Calculated properties

DFT (PBEsol) predicts that NiSi (nickel monosilicide) in Pmmn (-4.5% uniaxial strain along [001]) (remark: without LO-TO splitting) has a highest Γ-point phonon frequency of 496 cm^-1. Experiment gives NiSi (Pnma) a highest zone-centre phonon of 398 cm⁻¹ (film, Raman scattering at room temperature).
DFT-LDA predicts that Sb4Se3Te3 in Cm (-2.25% biaxial strain in the (001) plane) has a strain energy per atom of 6.462 meV atom⁻¹ and a mean in-plane stress σ_∥ (positive = tensile) of -1.634 GPa.
DFT-LDA predicts that AlB2As3 in P3m1 (-0.8% biaxial strain in the (0001) plane) has an atomic volume of 16.2 A^3/atom.
DFT (PBEsol) predicts that CaPbTi2O6 (calcium lead titanium oxide) in Pmm2 (-1.5% uniaxial strain along [010]) has an atomic volume of 12.7 A^3/atom.
DFT (PBEsol) predicts that C15 HfV2 in Fd-3m (+2% biaxial strain in the (001) plane, other dimensions held) has a DOS near E_F (about ±0.2 eV) of 2.321 states/eV per atom, a strain energy per atom of 11.46 meV atom⁻¹ and a mean in-plane stress σ_∥ (positive = tensile) of 5.613 GPa.
DFT (PBE) gives rutile vanadium dioxide in P42/mnm a DOS near E_F (about ±0.2 eV) of 0.514 states/eV per atom, a spin polarization around the Fermi energy of 96.47 % and a largest single-site spin moment (m_max) of 1.051 μB.
DFT-LDA predicts that CrNO4 in Cmcm has an atomic volume of 12.1 A^3/atom.
DFT-LDA gives GaAlSb2 (gallium aluminum antimonide) in P-4m2 a B_0 of 56 GPa.